First-principles data

C18H12CuS12 [#2] by r2SCAN+D3(BJ) → lattice constant a 6.362 Å, lattice constant b 7.266 Å, lattice constant c 12.03 Å, density 2.098 g/cm³, mean distance to the nearest neighbour 1.372 Å, shortest distance from S to its first shell of neighbours 1.708 Å
Mg2SiO4 [#164], under uniaxial strain of -1.5% in the [1-100] direction by r2SCAN → lattice constant a 5.868 Å, lattice constant c 4.782 Å, density 3.243 g/cm³, mean distance to the nearest neighbour 1.762 Å, shortest distance from O to its first shell of neighbours 1.616 Å, longest distance from O to its first shell of neighbours 1.656 Å; vs observed: unstrained Mg2SiO4 (orthorhombic, Pnma): density 3.21 g/cm³ (298 K)
CdAlGaS2Te2 [C2] by r2SCAN → lattice constant a 8.250 Å, lattice constant b 10.82 Å, lattice constant c 5.858 Å, density 4.521 g/cm³, mean distance to the nearest neighbour 2.422 Å, β of the conventional cell 132.1 °
C4H4O2 [#2], pressure: 2 GPa by HSE06+D3 → lattice constant a 4.798 Å, lattice constant b 6.523 Å, lattice constant c 6.730 Å, density 1.556 g/cm³, mean distance to the nearest neighbour 1.127 Å, shortest distance from O to its first shell of neighbours 1.016 Å; vs observed: C4H4O2 (P-1): a = 5.016, b = 6.926, c = 7.084 Å (single crystal, 118 K, single-crystal X-ray diffraction, on the paper's own axes)
Rb2CoF4 [I4/mmm], no spin by PBEsol → lattice constant a 4.049 Å, lattice constant c 13.42 Å, density 4.618 g/cm³, mean distance to the nearest neighbour 2.205 Å; vs observed: Rb2CoF4 (K2NiF4 type, I4/mmm): a = 4.135, c = 13.67 Å
Ti5C2N3 [#71], (001) in-plane biaxial strain of +1.5% by r2SCAN → lattice constant a 3.065 Å, lattice constant b 4.332 Å, lattice constant c 14.99 Å, density 5.095 g/cm³, mean distance to the nearest neighbour 2.129 Å, shortest distance from Ti to its first shell of neighbours 2.118 Å
B4P3As [#121] by PBEsol → lattice constant a 4.584 Å, lattice constant c 9.164 Å, density 3.641 g/cm³, mean distance to the nearest neighbour 1.969 Å, shortest distance from As to its first shell of neighbours 2.053 Å, longest distance from As to its first shell of neighbours 2.053 Å
Co4Nb3TaP4 [#6], pressure: 3 GPa by r2SCAN → lattice constant a 6.077 Å, lattice constant b 3.561 Å, lattice constant c 6.882 Å, density 9.136 g/cm³, mean distance to the nearest neighbour 2.329 Å, shortest distance from Ta to its first shell of neighbours 2.544 Å
MnLiNaS2 [#8] by r2SCAN → lattice constant a 6.946 Å, lattice constant b 4.027 Å, lattice constant c 6.763 Å, density 2.615 g/cm³, mean distance to the nearest neighbour 2.481 Å, β of the conventional cell 90.13 °
MoCu2Cl6 [#148], (0001) in-plane biaxial strain of +0.75% by r2SCAN+D3(BJ) → lattice constant a 6.249 Å, lattice constant c 17.32 Å, density 3.705 g/cm³, mean distance to the nearest neighbour 2.237 Å, shortest distance from Cl to its first shell of neighbours 2.215 Å, longest distance from Cl to its first shell of neighbours 2.412 Å
Cr7Se8 [#12] by PBEsol → lattice constant a 11.44 Å, lattice constant b 7.309 Å, lattice constant c 8.451 Å, density 6.290 g/cm³, mean distance to the nearest neighbour 2.514 Å, β of the conventional cell 131.9 °; vs observed: b = 7.374 Å (diffraction, on the paper's own axes), density 5.91 g/cm³ (monoclinic, X-ray density, X-ray diffraction)
B19 TiPd [Pmma], -3.6% uniaxial strain along [100] by r2SCAN → lattice constant a 4.396 Å, lattice constant b 2.814 Å, lattice constant c 4.946 Å, density 8.374 g/cm³, mean distance to the nearest neighbour 2.667 Å, shortest distance from Ti to its first shell of neighbours 2.667 Å; vs observed: TiPd (Pmma): a = 4.56 Å (powder, X-ray diffraction, on the paper's own axes)
CSe2 [Cmce] by HSE06+D3 → lattice constant a 7.000 Å, lattice constant b 5.967 Å, lattice constant c 9.466 Å, density 2.855 g/cm³, mean distance to the nearest neighbour 1.688 Å
rock-salt SnSe [#225], (111) in-plane biaxial strain of +2.25% by PBEsol → lattice constant a 5.990 Å, density 6.120 g/cm³, mean distance to the nearest neighbour 2.995 Å, shortest distance from Se to its first shell of neighbours 2.995 Å, longest distance from Se to its first shell of neighbours 2.995 Å, strain normal to the (111) plane -2.439 %; vs observed: unstrained SnSe (Pnma): density 6.179 g/cm³; unstrained SnSe (halite, Fm-3m): a = 6.02 Å (298 K)
Sn4Cu2Pd [#166] by r2SCAN → lattice constant a 4.280 Å, lattice constant c 27.05 Å, density 8.225 g/cm³, mean distance to the nearest neighbour 2.676 Å
PtVGe [#11] by r2SCAN → lattice constant a 3.999 Å, lattice constant b 3.424 Å, lattice constant c 6.445 Å, density 12.18 g/cm³, mean distance to the nearest neighbour 2.548 Å, β of the conventional cell 100.0 °
Zn3Hg3Se4Te2 [#8], (100) in-plane biaxial strain of -1.6% by HSE06 → lattice constant a 16.10 Å, lattice constant b 4.234 Å, lattice constant c 10.11 Å, density 6.831 g/cm³, mean distance to the nearest neighbour 2.550 Å, shortest distance from Te to its first shell of neighbours 2.606 Å
AmO2 [#141] by PBEsol → lattice constant a 4.250 Å, lattice constant c 11.01 Å, density 9.187 g/cm³, mean distance to the nearest neighbour 2.189 Å; vs observed: AmO2 (Fm-3m): density 11.68 g/cm³
Pt2SnS4Se2 [#156] by HSE06+D3 → lattice constant a 3.619 Å, lattice constant c 16.69 Å, density 6.974 g/cm³, mean distance to the nearest neighbour 2.466 Å, shortest distance from Sn to its first shell of neighbours 2.551 Å, longest distance from Sn to its first shell of neighbours 2.646 Å
C4H12Br4FeP [#216], pressure: 2 GPa by r2SCAN+D3(BJ) → lattice constant a 10.48 Å, density 2.692 g/cm³, mean distance to the nearest neighbour 1.400 Å, shortest distance from Fe to its first shell of neighbours 2.322 Å, longest distance from Fe to its first shell of neighbours 2.322 Å, change in volume -13.48 %
TiTaPt2AlCu3 [Pmm2], -1% biaxial strain in the (001) plane by r2SCAN → lattice constant a 3.821 Å, lattice constant b 3.867 Å, lattice constant c 7.687 Å, density 12.23 g/cm³, mean distance to the nearest neighbour 2.595 Å, shortest distance from Al to its first shell of neighbours 2.582 Å
Mn2FePd6 [Fmmm] by PBEsol (remark: not the ground state) → lattice constant a 3.917 Å, lattice constant b 11.01 Å, lattice constant c 11.79 Å, density 10.51 g/cm³, mean distance to the nearest neighbour 2.620 Å
wurtzite-derived Zn2PN3, (001) in-plane biaxial strain of +2% by HSE06 → lattice constant a 9.548 Å, lattice constant b 5.573 Å, lattice constant c 4.862 Å, density 5.231 g/cm³, mean distance to the nearest neighbour 1.769 Å, shortest distance from N to its first shell of neighbours 1.619 Å; vs observed: Zn2PN3 (Cmc21): a = 9.418, b = 5.44, c = 4.948 Å (powder X-ray diffraction, on the paper's own axes)
PdPt2Co [#123], parallel spins by PBEsol → lattice constant a 2.705 Å, lattice constant c 7.568 Å, density 16.66 g/cm³, mean distance to the nearest neighbour 2.622 Å
NiCo3Ta2Si6 [#160], pressure: 9 GPa by r2SCAN → lattice constant a 3.771 Å, lattice constant c 38.63 Å, density 8.019 g/cm³, mean distance to the nearest neighbour 2.281 Å, shortest distance from Ni to its first shell of neighbours 2.306 Å, longest distance from Ni to its first shell of neighbours 2.316 Å
CI4 [#121] by r2SCAN+D3(BJ) → lattice constant a 6.222 Å, lattice constant c 9.645 Å, density 4.621 g/cm³, mean distance to the nearest neighbour 2.171 Å; vs observed: a = 6.42, c = 9.576 Å (298 K, neutron powder diffraction); CI4 (cubic): density 4.34 g/cm³ (293 K)
SnPb3S2Se2 [#25], under uniaxial strain of +0.5% in the [100] direction by HSE06 → lattice constant a 4.273 Å, lattice constant b 6.047 Å, lattice constant c 8.567 Å, density 7.218 g/cm³, mean distance to the nearest neighbour 2.933 Å, shortest distance from Pb to its first shell of neighbours 2.950 Å
Sn4Si9C [Cm], +0.8% uniaxial strain along [001] by r2SCAN → lattice constant a 17.00 Å, lattice constant b 3.907 Å, lattice constant c 9.889 Å, density 4.023 g/cm³, mean distance to the nearest neighbour 2.307 Å, shortest distance from C to its first shell of neighbours 1.935 Å
A15 Mo3Ge, pressure: 6 GPa by r2SCAN → lattice constant a 4.904 Å, density 10.15 g/cm³, mean distance to the nearest neighbour 2.524 Å, shortest distance from Ge to its first shell of neighbours 2.741 Å, longest distance from Ge to its first shell of neighbours 2.741 Å, change in volume -2.228 %; vs observed: Mo3Ge (Pm-3n) at ambient pressure: a = 4.933 Å (polycrystal); Mo3Ge (cubic, Pm-3n) at ambient pressure: density 9.7 g/cm³
K3TeO3F3 [#146], (0001) in-plane biaxial strain of +1.5% by HSE06 → lattice constant a 6.386 Å, lattice constant c 15.09 Å, density 3.271 g/cm³, mean distance to the nearest neighbour 2.154 Å, shortest distance from F to its first shell of neighbours 2.015 Å, longest distance from F to its first shell of neighbours 2.015 Å
InAl3S4 [P63mc], +1% biaxial strain in the (0001) plane by HSE06+D3 → lattice constant a 3.659 Å, lattice constant c 32.45 Å, density 2.860 g/cm³, mean distance to the nearest neighbour 2.368 Å, shortest distance from Al to its first shell of neighbours 2.330 Å, longest distance from Al to its first shell of neighbours 2.579 Å
TeAsI [P21/m] by HSE06+D3 → lattice constant a 7.025 Å, lattice constant b 4.030 Å, lattice constant c 7.047 Å, density 5.487 g/cm³, mean distance to the nearest neighbour 2.800 Å